Computed values

Calculations on ordered LiHgP0.5Sb0.5 [No. 160] with TM yield a mean atomic volume of 21 Å3/atom.
With PET-OMat-S (machine-learned potential), we obtain for ordered In0.25Al0.75P0.5Sb0.5 [No. 8] a min. optical phonon freq. at Γ (imag. as negative) of 50.04 1/cm.
When unstrained CuGaSe2 (chalcopyrite, I-42d) is measured, the band gap is 1.63 eV (298 K, one of two listed values). Calculations on chalcopyrite CuGaSe2 (+1% biaxial strain in the (100) plane, other dimensions held) with HISS yield a theoretical bandgap energy of 1.9 eV.
With HISS+SOC, we obtain for CsMg4Sb3 [P4/mmm] (at 2 GPa) a min. optical phonon freq. at Γ (imag. as negative) of 51.04 1/cm.
With rMS-RPBEl, we obtain for TiPtHg [No. 129] (+1.2% shear strain between [100] and [001]) a theoretical bandgap energy of 0.0 eV.
With HSE06+D3(BJ), we obtain for SiSe2F5 [No. 12] (+1.5% shear strain between [100] and [010]) a min. optical phonon freq. at Γ (imag. as negative) of 42.61 1/cm.
With PET-OMAD-S (machine-learned potential), we obtain for BaAl [No. 221] a mean atomic volume of 34 Å3/atom.
With WC, we obtain for Ag2In [No. 63] (-0.75% biaxial strain in the (001) plane) a theoretical bandgap energy of 0.0 eV.
With optB86b-vdW, we obtain for ordered AlTe0.5Se0.5At [No. 2] (remark: doubtful: it includes the strain energy of another functional's geometry) a heat of formation of -0.6 eV/atom.
In the lab, unstrained Mn3Ge (Pm-3m) shows an ordered moment of 0.87 μB (powder, for Mn, saturation magnetisation per Mn). With hybrid DFT (HSE06), we obtain for L12 Mn3Ge [No. 221] (+1% biaxial strain in the (001) plane) an electronic density of states near the Fermi level (within about 0.2 eV) of 0.574 states/eV per atom, a spin polarisation near the Fermi level of -53.27 % and a max. atomic spin moment m_s of 4.345 μB.
With PET-MAD-S 1.6 (machine-learned potential), we obtain for BaCu2As2 [No. 123] (on the lattice of BaPd2As2) (remark: without LO-TO splitting) a highest phonon wavenumber at q = 0 (without LO–TO splitting) of 179 1/cm.
Calculations on ordered ScZn0.75Cd0.25Sn [No. 44] with hybrid DFT (HSE06) yield an electronic density of states near the Fermi level (within about 0.4 eV) of 0.343 states/eV per atom.